Computed values

## InAlSb2 (P3m1)
PBEsol results
calculated direct gap E_g,dir: 0.406 eV

## Zr2GeSiO8 (I-4), (001) biaxial strain, ε = -1%
HSE06@PBE results
calculated direct gap E_g,dir: 6.538 eV

## Cs4InNbBr12 (R-3m), uniaxial [11-20] strain of -0.8%
HSE06@PBE results
calculated direct gap E_g,dir: 2.028 eV

## anatase TiO2 (I4_1/amd), (001) biaxial strain, ε = +0.75%
GFN1-xTB (tight binding) results
calculated direct gap E_g,dir: 1.757 eV
experiment: unstrained TiO2 (anatase, I41/amd): smallest direct gap = 3.98 eV (experiment quoted from earlier work)